First-principles data

* ordered AgInTe1.5Se0.5 (C2, monoclinic): HSE06 hybrid DFT theoretical Eg 1.0 eV
* B4PAs2Sb (R3m, rhombohedral), +0.5% (11-20) biaxial strain: GFN1-xTB (tight binding) theoretical Eg 0.8 eV
* MgCd5Se6 (R3, rhombohedral): HSE06 hybrid DFT theoretical Eg 1.9 eV
* CdSb-type zinc monoarsenide: HSE06 hybrid DFT theoretical Eg 0.9 eV [observed: band gap = 0.9 eV (diffuse reflectance)]